Simulation summary

| compound | space group | measured | functional | V/N [Å³/atom] |
|---|---|---|---|---|
| B1 yttrium monosulphide | - | volume = 20.65 Å³/atom (diffraction) | PBEsol, at 300 K with vibrations, on the crystal relaxed again in that | 20.6 |
| tetraboron carbide (B$_4$C) | Cm, #8 | - | r2SCAN+D4 | 7.2 |
| BaCuTeF | P4/nmm, #129 | - | vdW-DF2 | 25.4 |
| double perovskite strontium yttrium tantalate | - | volume = 14.04 Å³/atom (293 K, diffraction) | r2SCAN+D4 | 14.0 |